Simulation summary

At the DFT (PBE) level, ScHfSi (space group P6₃/mmc, #194) shows a near-Fermi-level density of states (DOS, window half-width ≈ 0.2 eV) of 1.027 states/eV per atom.
According to PET-OMat-S (machine-learned potential), Co₃PtSi₄ (space group R3, #146) (remark: without LO-TO splitting) has an ω_max(Γ) of 394 cm⁻¹.
According to DFT (PBEsol), Ag₅As (space group R32, #155) ((0001) biaxial strain, ε = -0.8%) has a calculated band gap of 0.00 eV.
At the PET-OMat-S (machine-learned potential) level, ZrSi₂C₃ (space group I4̄m2, #119) shows a ΔE_f of -0.05 eV atom⁻¹.
At the CHGNet 0.3.0 (machine-learned potential) level, Zn4Te3S (space group Cm) (+1% uniaxial strain along [010]) shows a strain-induced change in total energy of 0.268 meV/atom and a longitudinal stress in uniaxial tension (+) or compression (−) of 0.329 GPa.
At the rev-vdW-DF2 level, MoVS₄ (space group P6̄m2, #187) shows a net magnetization of 0.12 μB/atom.
According to DFT (PBEsol), La₂Mn₂O₇ (space group Fd3̄m, #227) (with the lattice vectors of Y₂Mn₂O₇) has a highest spin moment of any atom of 2.347 μ_B, a VRH Poisson's ratio of 0.346, a longitudinal sound velocity v_l (polycrystalline) of 7.804 km/s, a shear sound speed (polycrystalline) of 3.790 km/s and a θ_D from the mean sound velocity of 572.5 K.
According to DFT (r2SCAN), Hf₅ZrCN₅ (space group Cm, #8) (uniaxially strained by -2.4% along [001]) has a V/N of 11.7 A^3/atom.
At the DFT (PBEsol) level, TiNi₁₅Al₄ (space group P4/mmm, #123) ((110) biaxial strain, ε = +1.5%) shows a unit cell dimension a of 3.540 Å, a c of 17.82 Å, a ρ of 7.704 g/cm3, a mean nearest-neighbour (NN) spacing of 2.472 Å, a min. Al–1NN distance of 2.472 Å and a longest Al–neighbour distance in the first coordination sphere of 2.535 Å.
According to vdW-DF, V₂PBr (space group Amm2, #38) (under 10 GPa) has a calculated band gap of 0.00 eV.
At the SevenNet-0 (machine-learned potential) level, Sr₂PdHgO₄ (space group P4/mmm, #123) shows a V/N of 18.9 A^3/atom.
At the RPBE level, Cu₆PtGa (space group P4/mmm, #123) ((110) biaxial strain, ε = -3%) shows a near-Fermi-level density of states (DOS, window half-width ≈ 0.2 eV) of 0.349 states/eV per atom.
At the r2SCAN+rVV10 level, lead chloride (PbCl₂) (space group P3m1, #156) shows a B_0 of 19 GPa. In experiments on PbCl2 (Pnma), the bulk modulus is 34 GPa (powder, high-pressure XRD equation of state).
According to DFT (LDA), tungsten trisulfide (WS₃) (space group P4/ncc, #130) (remark: doubtful: it includes the strain energy of another functional's geometry) has a ΔE_f of -0.43 eV atom⁻¹.
At the rigid-ion Morse (force field) level, Mn₂ZrGeO₆ (space group R3, #146) (remark: without LO-TO splitting) shows an ω_max(Γ) of 895 cm⁻¹.
According to DFT (PBE), Ni₆GeSi (space group P4/mmm, #123) ((001) biaxial strain, ε = -2%) has a V/N of 10.9 A^3/atom.